DFT results

| Formula | Symmetry | Case | Method | Result | measured |
|---|---|---|---|---|---|
| CGeSi | Imm2, orthorhombic | +1% isotropic strain within the (001) plane | GFN1-xTB (tight binding) | volume per atom 15.6 Å3/atom | - |
| ordered SnS0.5Se0.5 | R-3m, rhombohedral | - | DFT-PBEsol | elastic constant C44 51.70 GPa; isotropic Poisson ratio (VRH) 0.266; longitudinal wave speed cL in a polycrystal 4.194 km s⁻¹; transverse elastic wave velocity in the polycrystal 2.370 km s⁻¹; ΘD (elastic) 268.6 K | - |
| GaInO3 | R-3, rhombohedral | - | HSE06@PBE | calculated lowest direct bandgap 3.472 eV | GaInO3 (β-Ga2O3 type, C2/m): band gap = 3.3 eV (approximate) |
| Cs2PtI6 | Fm-3m | - | PET-OMat-S (machine-learned potential) | formation enthalpy -0.97 eV per atom | - |
| Co3GeSi2Ti3 | P-62m, hexagonal | - | AM05 | formation enthalpy -0.80 eV per atom | - |
| Co3PdMn2 | P3m1 | - | MACE-MPA-0 (machine-learned potential) | bulk elastic modulus 120 GPa | - |
| CdCu3S4 | P3m1, trigonal | - | DFT (LDA) | elastic constant C33 158.0 GPa; elastic constant C44 11.55 GPa | - |
| AlGa2InSb4 | Pm, monoclinic | - | DFT (LDA) | average electron effective mass 0.02 m_0 | - |
| O3PbTi | Pm-3m, cubic | in the PbHfO3 lattice | DFT-PBE | isotropic Poisson ratio (VRH) 0.240; longitudinal wave speed cL in a polycrystal 4.777 km s⁻¹; transverse elastic wave velocity in the polycrystal 2.793 km s⁻¹; ΘD (elastic) 379.6 K | unstrained O3PbTi (phase not stated): Poisson's ratio = 0.2 (approximate, ceramic with O3PbTi main phase); unstrained O3PbTi (P4mm): Debye temperature = 337 K (polycrystal, calorimetric, specific heat) |
| HfSe2 | - | 2D sheet | DFT (LDA) | lowest zone-center optical phonon frequency (negative if imaginary) 96.42 cm⁻¹ | - |
| MoSSe | - | sheet, +2% biaxial strain in its plane | optB86b-vdW | ionisation energy 5.77 eV | - |
| 1T-NiTe2 | - | - | DFT (LDA) | volume per atom 21.4 Å3/atom | volume = 22.94 Å³/atom (diffraction) |